DFT results

DFT-PBEsol gives Cd5MgS5Se [P31m] a cell volume per atom of 24.9 Å3/atom. PET-OMat-S (machine-learned potential) gives InBiGaAlSb4 [Aem2] (-1% biaxial strain in the (100) plane) a total energy per atom referenced to zero strain of 1.026 meV atom⁻¹ and an average in-plane stress (tensile positive) of -0.451 GPa. DFT-PBE predicts that RuSn2 intermetallic [P42/mnm] has a lowest Γ-point phonon frequency excluding acoustic modes (imaginary reported as negative) of 43.15 1/cm. GFN1-xTB (tight binding) gives 4H-silicon carbide (biaxial ε∥ = +3%, (0001) plane) a cell volume per atom of 11.9 Å3/atom. Measurements on unstrained SiC (R3m) find a volume of 10.33 Å³/atom (diffraction). DFT-HSE06 gives a freestanding sheet of GeSc2Te4 (+1.6% uniaxial strain along the shortest lattice vector) an EA of 4.21 eV. r2SCAN+D3(BJ) predicts that beta-GaSe [P63/mmc] (+1.6% biaxial strain in the (0001) plane) has a cell volume per atom of 25.1 Å3/atom. When unstrained GaSe (P63/mmc) is measured, the volume is 24.24 Å³/atom (diffraction). DFT-PBEsol predicts that a freestanding sheet of AlNbSe2Te2 has a WF of 4.95 eV. PW91 gives a freestanding sheet of tungsten molybdenum oxide (WMoO6) (remark: doubtful: the gap is so narrow that the bands may be crossed or inverted) a calculated minimum direct energy gap of 0.910 eV. DFT-PBE gives CoAu3AgCd3 intermetallic [P4mm] a cell volume per atom of 18.2 Å3/atom. DFT-PBEsol gives hafnium titanium vanadium sulfide (HfTi2VS8) [P2/m] a cell volume per atom of 18.3 Å3/atom. DFT-PBE predicts that NbW5IrPt intermetallic [Pmm2] has a DOS within ~0.2 eV of EF of 1.058 states/eV per atom. LDA+SOC gives GaSnN2 [R-3m] (at 7.5 GPa) a cell volume per atom of 11.1 Å3/atom. DFT-PBEsol predicts that MgHgH3F [Amm2] (at 8 GPa) has a cell volume per atom of 10.3 Å3/atom. DFT-r2SCAN predicts that fcc nickel has a DOS within ~0.2 eV of EF of 1.221 states/eV per atom, a Fermi velocity averaged over the Fermi surface of 3.572 10⁵ m/s, a degree of spin polarisation around EF of -76.84 % and a maximum spin magnetic moment on a single atom of 0.821 μB. In experiments on it, the ordered moment is 0.62 μB (for Ni, neutron scattering). DFT (LDA) predicts that titanium molybdenum telluride (TiMoTe4) [P21/m] (biaxial ε∥ = -1.5%, (001) plane) has a calculated VBM–CBM gap of 0.00 eV. DFT (LDA) gives Mg3S2Se [P-3m1] a cell volume per atom of 17.8 Å3/atom.